DFT results

LDA+U predicts that a sheet of ZnH2O2 (remark: doubtful) has a hole mass (harmonic mean over directions) of 1.303 m_e.
HSE predicts that rhombohedral bismuth iron oxide in R3c, No. 161 (under biaxial strain of -1.5% in the (0001) plane) has a magnetic moment of 0.0 μB/atom. Experimentally, BiFeO3 (perovskite) has a saturation moment per atom of 0.01 μB (in a saturating field, 5 K, weak ferromagnetism of canted antiferromagnet, epitaxial film, SQUID magnetometry).
GGA-PBEsol predicts that GaB3P4 in Amm2, No. 38 (ordered variant in Imm2) has a density of 3.460 g/cm³, a mean distance to the nearest neighbour of 2.014 Å, a lattice constant a of 3.341 Å, a lattice constant b of 6.757 Å and a lattice constant c of 9.611 Å.
PBE+D3(BJ) gives ordered AlSe0.75S0.25 in P3m1, No. 156 a lowest optical phonon at the zone centre (negative if imaginary) of 22.99 cm⁻¹.
GGA-PBEsol predicts that Zr2AlC MAX phase in P6_3/mmc, No. 194 (-1% [0001] uniaxial strain) has a volume of 17 Å³/atom.
GGA-PBE predicts that Co2IrNiAs2 in P-62m, No. 189 (under biaxial strain of +1% in the (0001) plane) has a magnetic moment of 0.2 μB/atom.
r²SCAN predicts that rock-salt indium(II) telluride has a density of states within about 0.2 eV of the Fermi level of 0.473 states/eV per atom and a mean Fermi velocity of 9.565 10⁵ m/s.
vdW-DF predicts that cubic caesium silver antimony chloride has a computed band gap of 1.5 eV.
PET-OMat-S+D3(BJ) (machine-learned potential) predicts that C40 CrSi2 in P6222 has a volume of 11 Å³/atom. When CrSi2 (P6222) is measured, the volume is 12.02 Å³/atom (diffraction).
GGA-PBE predicts that LiCuCl2 in R-3m, No. 166 has a mean electronic relative permittivity of 4.072 and a long-wavelength refractive index (mean over directions) of 2.018.
PBE+D3(BJ) predicts that tetragonal tin(II) oxide (under biaxial strain of +0.5% in the (001) plane) has a lowest optical phonon at the zone centre (negative if imaginary) of 109.0 cm⁻¹.
PET-OMAD-S (machine-learned potential) predicts that IrC in Pnma, No. 62 (remark: doubtful: it relaxed to a cell whose proportions differ from the given one's by over 8%) has a formation energy of 0.8 eV/atom.
r²SCAN gives a sheet of CaZnCl4 an ionization potential of 8.3 eV.
GGA-PBE gives ZrMoN2 in R-3m, No. 166 an elastic Debye temperature of 569.6 K.
GGA-PBEsol predicts that Pd3Ag3Sn2 in Pm, No. 6 has a density of states within about 0.2 eV of the Fermi level of 0.453 states/eV per atom.
MACE-MPA-0+D3(BJ) (machine-learned potential) gives ordered Bi2Se1.5Te1.5 in Pm, No. 6 a formation energy of -0.3 eV/atom.
GGA-PBE gives Ti2V2Si3Ge in Pm, No. 6 a formation energy of -0.5 eV/atom.
PBE+U gives Mg4Eu2SmAl7 in Immm a formation energy of -0.2 eV/atom.
MACE-MPA-0 (machine-learned potential) gives Hf3Sn3N8 in R-3m a formation energy of -0.7 eV/atom.
PET-OMat-S (machine-learned potential) gives Ge3SiC in R3m, No. 160 a volume of 18 Å³/atom.
GGA-PBE gives ordered In0.875Al0.125As in P-42m, No. 111 a formation energy of -0.3 eV/atom.
PBE0@PBE gives a sheet of aluminium nitride (εxx = +1.6%, other strain components zero, x ∥ shortest lattice vector) an ionization potential of 6.6 eV.
rev-vdW-DF2 gives Pb2Bi2Se5 in P-3m1, No. 164 (under biaxial strain of +2% in the (0001) plane) a volume of 30 Å³/atom.
GGA-PBE predicts that ThCr2Si2-type PrCo2Si2 in I4/mmm, No. 139 (under biaxial strain of -1.6% in the (001) plane) (remark: doubtful: the cells may be in different spin or electronic states, so their differences needn't come from the stated change) has a density of states within about 0.2 eV of the Fermi level of 2.715 states/eV per atom, a spin polarisation near the Fermi level of 78.81 %, a largest spin moment on one atom of 1.782 μB, an energy relative to the unstrained cell of 45.01 meV/atom and a mean in-plane stress, positive in tension of -2.446 GPa.